Computed values

* cubic Ag2O, uniaxial strain ∥ [110]: +1.6%: GGA-PBE volume 18.5 Å³ per atom; vs lab value: unstrained Ag2O (Pn-3m): volume = 17.98 Å³/atom (diffraction)
* BiPd (space group Cmc2_1, no. 36), uniaxial strain ∥ [100]: +1.5%: GGA-PBE lattice constant a 9.057 Å, lattice constant b 7.268 Å, lattice constant c 10.71 Å, density 11.89 g/cm³, mean distance to the nearest neighbour 2.906 Å, shortest distance from Bi to its first shell of neighbours 2.878 Å; vs lab value: BiPd (Cmc21): a = 8.707, b = 7.203, c = 10.662 Å (diffraction, on the paper's own axes); unstrained BiPd (sobolevskite, P63/mmc): density = 11.88 g/cm³ (X-ray density)
* CSi2 (space group C2/m, no. 12): PET-OMat-S (machine-learned potential) volume 13.4 Å³ per atom
* Co3Ni4Sn4 (space group P3m1, no. 156): DFT-LDA density of states within about 0.4 eV of the Fermi level 0.972 states/eV per atom, largest spin moment on one atom 0.009 μB
* CdZrO3 (space group R3c), +0.5% biaxial strain in the (10-10) plane: GGA-PBEsol volume 13.0 Å³ per atom
* AlAs (space group P6_3mc, no. 186), at the lattice parameters of AlP: GGA-PBE static dielectric constant 10.7; vs lab value: unstrained AlAs (F-43m): static permittivity = 10.06 (300 K, derived from the measured refractive index)
* Cs2I9Pb3Rb (space group P-3m1, no. 164): GGA-PBE lowest optical phonon at the zone centre (negative if imaginary) -27.08 cm⁻¹
* PbSi4C5 (space group R3m): GGA-PBE formation energy 0.25 eV per atom
* BGa2Pd3Ti3 (space group Amm2, no. 38): PET-OMat-S (machine-learned potential) formation energy -0.47 eV per atom
* AlAsBSb (space group R3m, no. 160): PET-OMAD-S (machine-learned potential) (remark: without LO-TO splitting) highest zone-center phonon 593 cm⁻¹
* theta-NTa, +1% (0001) biaxial strain, out-of-plane dimension fixed: GGA-PBE lowest optical phonon at the zone centre (negative if imaginary) 494.2 cm⁻¹
* MgZnO2 (space group Cm), +1.5% uniaxial strain along [001]: r²SCAN (remark: doubtful: it includes the strain energy of another functional's geometry) energy relative to the unstrained cell 2.805 meV/atom